First-principles data

Q: What does PBE give for the (11-20) face of ordered Ga0.5Al0.5P0.5Sb0.5 in R3m (6.2 Å thin film)?
A: The theoretical E_g is 0.2 eV.

Q: What does PBEsol give for the (001) face of WGe2 in I4/mmm (12.4 Å thin film)?
A: The average DOS within approximately ±0.2 eV of the Fermi level is 0.747 states/eV per atom.

Q: What does PBEsol give for the (110) face of RhAl3 in P4/mmm (10.1 Å thin film)?
A: The electron work function is 4.6 eV.

Task: estimate the rev-vdW-DF2 result for a freestanding sheet of alpha-GeS (1-layer slab).
Answer: energy of cleavage 0.5 J/m^2

As measured, CsF (Fm-3m) has a volume of 27.11 Å³/atom (diffraction).
Task: estimate the PBE+D3(BJ) result for rock-salt CsF.
Answer: cell volume per atom 28 A^3/atom

Task: estimate the r2SCAN result for Mo2WO9 in Cmmm.
Answer: average distance d_avg from Mo to the 6 nearest atoms 1.897 Å

In the lab, bulk AgGaS2 (chalcopyrite, I-42d) shows a band gap of 2.73 eV (300 K).
Q: What does PBE0@PBE give for the (110) face of tetragonal AgGaS2 (8.2 Å thin film)?
A: The theoretical E_g is 3.6 eV.

Task: estimate the SCAN result for a freestanding sheet of Sn2AsBr in Pmn21 (2L).
Answer: IP 5.3 eV

Task: estimate the PBEsol result for the (11-20) surface of Al2CTe in R3m (7.3 Å film).
Answer: theoretical direct gap E_g,dir 0.870 eV

Q: What does HSE06@PBE give for a freestanding sheet of WSeTe in P-3m1 (2L) (remark: doubtful)?
A: The IP is 5.5 eV.

Q: What does HSE06@PBE give for the (001) face of huanzalaite (MgWO4) (7.4 Å thin film)?
A: The IP is 8.1 eV.

Q: What does PET-OMAD-S (machine-learned potential) give for Y2AlSc4N7 in C2/m?
A: The cell volume per atom is 12 A^3/atom.